Crystal  Symmetry  Case  Theory  Remark  Calculated VBM–CBM gap [eV]  expt.
CuSnPTe  R3m, rhombohedral  in the unit cell of CuSnAsTe  hybrid DFT (HSE06)  -  0.0  -
Cu3AsS4  Pmn21  +0.5% biaxial strain in the (100) plane  hybrid DFT (HSE06)  doubtful: the result may owe much to the strain of another method's geometry  1.0  unstrained Cu3AsS4 (Pmn21): band gap = 1.24 eV
Mg2Cd2SeTe3  Amm2, orthorhombic  -  MS2  -  1.6  -
KAg2YCl6  R-3, rhombohedral  -  r2SCAN+SOC  -  3.7  -
ScTi3  Cmcm, orthorhombic  -  HSE12s  -  0.0  -
Sr2RuCuSi2  P-4m2  -  WC  -  0.0  -
BaSr2CaSe4  P2/m  -1% uniaxial strain along [100]  hybrid DFT (HSE06)  -  2.9  -
TiSiC2  Pmn21, orthorhombic  -  DFT (r2SCAN)  -  1.3  -
HfW2O8  P-3m1, trigonal  +1.6% (0001) biaxial strain  HSE06+D3  -  5.3  -
Sc2SbBi  P63/mmc  +1% biaxial strain in the (0001) plane  hybrid DFT (HSE06)  -  0.0  -
Ta4Al  I4/m, tetragonal  -  HISS  -  0.0  -
LuScHf2Ge8  Cm, monoclinic  -  hybrid DFT (HSE06)  -  0.0  -